Calculated properties

We ran HSE06+D3 on niobium trisulfide-I (space group P-1, No. 2) and found that its volume is 19.0 Å³/atom.

We ran HSE06 on FeGaAl intermetallic (space group I4mm, No. 107) (at 4 GPa) and found that its volume is 12.2 Å³/atom.

When Li2Si3O7 (Pbcm) is measured, the volume is 11.95 Å³/atom (298 K, diffraction). We ran r2SCAN on Li2Si3O7 (space group Pbcm) and found that its volume is 11.9 Å³/atom.

When V8Au intermetallic (space group I4/mmm, No. 139) is calculated with r2SCAN, the volume is 13.7 Å³/atom.